DFT results

1. NiFeVO4 [Imma]: DFT-r2SCAN largest site-resolved magnetic moment 3.52 μB, μ_0M_s 0.16 T; vs measured: NiFeVO4 (spinel, Fd-3m): saturation moment per atom = 0.1 μB (0 K)
2. EuSbO$_{4}$ [P2$_{1}$/c, No. 14]: DFT-r2SCAN (remark: the magnetic order is undecided) largest site-resolved magnetic moment 5.93 μB, μ_0M_s 0.91 T, energy by which FM order is favored over the best competing order 1 meV per magnetic atom
3. CrCsCl$_{3}$ [Cc, No. 9]: r²SCAN+U+rVV10 largest site-resolved magnetic moment 3.46 μB, μ_0M_s 0.00 T, energy by which FM order is favored over the best competing order -16 meV per magnetic atom; vs measured: CrCsCl3 (phase not stated): ordered moment = 3.2 μB (for Cr, neutron diffraction)
4. NiFe [Pm$\bar{3}$m, No. 221]: DFT-r2SCAN largest site-resolved magnetic moment 3.11 μB, μ_0M_s 1.93 T, magnitude of the spin polarization at the Fermi level 78 %, energy by which FM order is favored over the best competing order 43.7 meV per magnetic atom; vs measured: Fe0.5Ni0.5 (alloy, Fm-3m): ordered moment = 2.6 μB (for Fe, neutron diffraction and magnetometry); NiFe (Fm-3m): saturation magnetisation = 1.6 T (300 K, saturation flux density, quasi-static)
5. MnFe2Au [P4mm]: DFT-r2SCAN largest site-resolved magnetic moment 3.82 μB, μ_0M_s 0.00 T, magnitude of the spin polarization at the Fermi level 0.0 %, energy by which FM order is favored over the best competing order -13 meV per magnetic atom
6. Rb2LiMoCl6 [P-3m1]: r²SCAN+U+rVV10 largest site-resolved magnetic moment 2.12 μB, μ_0M_s 0.00 T, energy by which FM order is favored over the best competing order -3 meV per magnetic atom
7. 2H-MnBaO$_{3}$ [P6$_{3}$/mmc, No. 194]: r²SCAN+rVV10 largest site-resolved magnetic moment 2.38 μB, μ_0M_s 0.00 T, energy by which FM order is favored over the best competing order -168 meV per magnetic atom; vs measured: ordered moment = 1.31 μB (for Mn, 1.7 K, neutron powder diffraction)
8. Cs2FeScO4 [F-43m]: r²SCAN+U largest site-resolved magnetic moment 3.76 μB, μ_0M_s 0.00 T, energy by which FM order is favored over the best competing order -3 meV per magnetic atom
9. VI$_{2}$ [Fd$\bar{3}$m, No. 227]: r²SCAN+rVV10 largest site-resolved magnetic moment 2.66 μB, μ_0M_s 0.00 T, energy by which FM order is favored over the best competing order -5 meV per magnetic atom
10. AlMnNa$_{2}$H$_{6}$ [Fm$\bar{3}$m, No. 225]: DFT-r2SCAN (remark: the magnetic order is undecided) largest site-resolved magnetic moment 3.36 μB, μ_0M_s 0.50 T, magnitude of the spin polarization at the Fermi level 85 %, energy by which FM order is favored over the best competing order 3 meV per magnetic atom
11. CoCu$_{6}$O$_{8}$ [Fm$\bar{3}$m, No. 225]: DFT-r2SCAN largest site-resolved magnetic moment 2.41 μB, μ_0M_s 0.02 T, magnitude of the spin polarization at the Fermi level 5 %, energy by which FM order is favored over the best competing order 67 meV per magnetic atom
12. NaMn2SbTe [I41md]: DFT-r2SCAN largest site-resolved magnetic moment 4.18 μB, μ_0M_s 0.00 T, energy by which FM order is favored over the best competing order -344 meV per magnetic atom
13. Ni$_{4}$CaLi [F$\bar{4}$3m, No. 216]: DFT-r2SCAN (remark: the magnetic order is undecided) largest site-resolved magnetic moment 0.31 μB, μ_0M_s 0.14 T, magnitude of the spin polarization at the Fermi level 31 %, energy by which FM order is favored over the best competing order 2 meV per magnetic atom
14. Al$_{5}$Co$_{11}$W$_{4}$ [I4/m, No. 87]: DFT-r2SCAN largest site-resolved magnetic moment 1.90 μB, μ_0M_s 0.66 T, magnitude of the spin polarization at the Fermi level 100 %, energy by which FM order is favored over the best competing order 60 meV per magnetic atom
15. CuGd$_{2}$Ge$_{6}$ [C2/m, No. 12]: r²SCAN+rVV10 largest site-resolved magnetic moment 7.08 μB, μ_0M_s 0.00 T, magnitude of the spin polarization at the Fermi level 0.0 %, energy by which FM order is favored over the best competing order -8 meV per magnetic atom
16. TaTeSe [P$\bar{3}$m1, No. 164]: r²SCAN+D4 largest site-resolved magnetic moment 0.42 μB, μ_0M_s 0.13 T, magnitude of the spin polarization at the Fermi level 22 %, energy by which FM order is favored over the best competing order 0.0 meV per magnetic atom
17. CrBO$_{3}$ [R$\bar{3}$c, No. 167]: DFT-PBE largest site-resolved magnetic moment 2.40 μB, μ_0M_s 0.00 T, energy by which FM order is favored over the best competing order -5 meV per magnetic atom
18. Fe$_{2}$SrBaO$_{5}$ [C2, No. 5]: r²SCAN+rVV10 largest site-resolved magnetic moment 3.44 μB, μ_0M_s 0.00 T, energy by which FM order is favored over the best competing order -328.1 meV per magnetic atom
19. Ni$_{2}$Yb$_{3}$Si$_{2}$ [R$\bar{3}$m, No. 166]: DFT-r2SCAN largest site-resolved magnetic moment 0.24 μB, μ_0M_s 0.04 T, magnitude of the spin polarization at the Fermi level 26 %, energy by which FM order is favored over the best competing order 5 meV per magnetic atom
20. Sn$_{3}$MnLi$_{2}$O$_{8}$ [P2$_{1}$/c, No. 14]: r²SCAN+U largest site-resolved magnetic moment 4.11 μB, μ_0M_s 0.00 T, energy by which FM order is favored over the best competing order -17 meV per magnetic atom
21. AuCo$_{3}$N [Pm$\bar{3}$m, No. 221]: DFT-PBE largest site-resolved magnetic moment 1.37 μB, μ_0M_s 0.91 T, magnitude of the spin polarization at the Fermi level 69 %, energy by which FM order is favored over the best competing order 65 meV per magnetic atom
22. FeCoCl$_{4}$ [Imma, No. 74]: r²SCAN+U largest site-resolved magnetic moment 3.62 μB, μ_0M_s 0.62 T, energy by which FM order is favored over the best competing order 1 meV per magnetic atom
23. WAg$_{2}$Br$_{6}$ [C2/m, No. 12]: r²SCAN+rVV10 (remark: the magnetic order is undecided) largest site-resolved magnetic moment 1.34 μB, μ_0M_s 0.09 T, magnitude of the spin polarization at the Fermi level 85 %, energy by which FM order is favored over the best competing order 3 meV per magnetic atom
24. BiCrSiO5 [C2/c]: DFT-PBEsol largest site-resolved magnetic moment 2.18 μB, μ_0M_s 0.00 T, energy by which FM order is favored over the best competing order -29 meV per magnetic atom